MnGaGe in P4/nmm, -2.4% uniaxial strain along [100] by GGA-PBEsol => volume 14.3 Å³/atom
Sc4La3BiO12 in P1 by GGA-PBEsol => volume 13.2 Å³/atom
CSi3 in P-3m1 by DFT-LDA => volume 14.3 Å³/atom
tantalum tetratelluride (TaTe4) in P4/mcc by GGA-PBEsol => volume 28.8 Å³/atom; vs experimental value: TaTe4 (P4cc): volume 28.89 Å³/atom (diffraction)
ZrSi2C3 in Imm2, -3% [010] uniaxial strain by HSE => volume 12.0 Å³/atom
GeSi7C2 in R3m, -2% biaxial strain in the (0001) plane by GFN1-xTB (tight binding) => volume 17.4 Å³/atom
B4PAsSb2 in Pmm2, under 2 GPa by r²SCAN => volume 15.0 Å³/atom
Ge2STe3 in Cm by rev-vdW-DF2 => volume 33.3 Å³/atom
HfTiNbCu in P4mm by vdW-DF3-opt1 => volume 16.6 Å³/atom
BaSrGa4O8 in F-43m by GGA-PBEsol => volume 13.0 Å³/atom
ZrInZn2 in P4/mmm by LAK => volume 19.2 Å³/atom
lithium thioindate (LiInS2) in P-4m2 by GGA-PBEsol => volume 22.2 Å³/atom; vs experimental value: LiInS2 (Pna21): volume 22.43 Å³/atom (diffraction)
rock-salt lead selenide, -2.4% biaxial strain parallel to (110) by r²SCAN => volume 28.6 Å³/atom; vs experimental value: unstrained PbSe (Fm-3m): volume 28.67 Å³/atom (298 K, diffraction)
ZnCdAlGa3O8 in P-1 by r2SCAN+D3(BJ) => volume 10.5 Å³/atom
Sr3Al2As4 in C2/c, +0.75% biaxial strain parallel to (100) by GGA-PBEsol => volume 26.6 Å³/atom
InGa2AlN2As2 in Pm by HISS => volume 17.0 Å³/atom
Ir4SO3Cl4 in P3m1 by r2SCAN+D3(BJ) => volume 16.1 Å³/atom
Al2Se5 in C2/m, -3% [010] uniaxial strain by HSE06+D3(BJ) => volume 22.9 Å³/atom
Ir8PdPt in P4/m by r2SCAN+SOC => volume 14.4 Å³/atom
AsSeCl in P21/m by rVV10 => volume 25.2 Å³/atom
indium oxide (In2O3) in R-3 by GGA-PBEsol => volume 13.5 Å³/atom; vs experimental value: In2O3 (R-3c): volume 12.61 Å³/atom (diffraction)
Hg2Cd2Se3Te in Pm, +1.5% biaxial strain in the (100) plane by SG4 => volume 30.6 Å³/atom
Fr4Br3I in Cmmm by LC-ωPBE => volume 54.5 Å³/atom
Sn3Ge4C in P3m1 by GFN1-xTB (tight binding) => volume 23.4 Å³/atom
AgIn5 in P4/mmm by HSE => volume 24.8 Å³/atom
TlPSSe2 in Immm by TM => volume 25.7 Å³/atom
La2LuScO6 in P21/c by GGA-PBEsol => volume 13.7 Å³/atom
Ca2Co3Au in R-3m, +1% biaxial strain in the (10-10) plane by r²SCAN => volume 17.3 Å³/atom
double perovskite Cs2NaInBr6 by GGA-PBEsol => volume 34.0 Å³/atom
Mg2Hg2Se3Te in P3m1 by N12-SX => volume 29.6 Å³/atom
silicon phosphide (SiP) in P-3m1 by MACE-MPA-0+D3(BJ) (machine-learned potential) => volume 20.1 Å³/atom; vs experimental value: SiP (Cmc21): volume 20.64 Å³/atom (293 K, diffraction)
Ta3As in Pm-3n by MACE-MPA-0 (machine-learned potential) => volume 17.2 Å³/atom; vs experimental value: Ta3As (C2/c): volume 17.00 Å³/atom (diffraction)